CdO4Zn3 in Cm, No. 8 / DFT (PBEsol) (remark: doubtful: the gap is so narrow that the bands may be inverted) / conduction-band effective mass 0.07 m0
Cd2HgS2Se in P3m1, No. 156 / DFT (PBE) / ρ 5.700 g/cm3 / average nearest-neighbor distance 2.591 Å / lattice parameter a 4.276 Å / length of lattice vector c 10.46 Å / mean distance between the mercury site and the 4 closest atoms 2.632 Å
Bi2NbSbSe14Y4 in C2/m, No. 12 / DFT (PBEsol) / calculated band gap 0.00 eV
BiTaSe4 in P-6m2, +1.5% biaxial strain in the (0001) plane / PBE+D3(BJ) / volume per atom 24.5 Å³ per atom
TaNb3N4 in Pmm2 / MACE-MPA-0 (machine-learned potential) / volume per atom 11.0 Å³ per atom
fluorite-type cobalt disilicide in Fm-3m, No. 225, -1% biaxial strain in the (001) plane / vdW-DF (remark: without LO-TO splitting) / top zone-centre optical mode 314 cm-1
MgZn3Sn2Si2N8 in C2, +1.2% uniaxial strain along [100] / DFT (PBE) / maximum first-shell Sn–neighbour separation r_max 2.087 Å / average transverse strain -0.340 %
villiaumite (sodium fluoride) / PET-MAD-S 1.6 (machine-learned potential) / longitudinal wave velocity of the polycrystalline aggregate 5.875 km/s / vt (polycrystal) 3.449 km/s / ΘD (elastic) 495.1 K [measured: longitudinal speed of sound = 5.66 km/s (rock salt, polycrystal), transverse speed of sound = 3.34 km/s (rock salt, polycrystal), Debye temperature = 492 K (from elastic constants at 4.2 K)]
BaGaSnH in P3m1, on the lattice of SrGaSnH / DFT (PBE) / average nearest-neighbor distance 2.192 Å / mean distance between the barium site and the 3 closest atoms 2.626 Å
S10SbTa3 in P4mm, No. 99 / r2SCAN meta-GGA / density of states within about 0.4 eV of the Fermi energy 0.265 states/eV per atom
FeO6Rh3 in Cmmm, No. 65 / PBE+U / lattice parameter a 7.204 Å / length of lattice vector b 10.11 Å / length of lattice vector c 3.091 Å
Cl4MnNi in Cmmm, No. 65, +1.5% shear strain between [001] and [010] / DFT (PBE) / average nearest-neighbor distance 2.429 Å / minimum first-shell distance around Mn 2.460 Å / maximum first-shell Mn–neighbour separation r_max 2.547 Å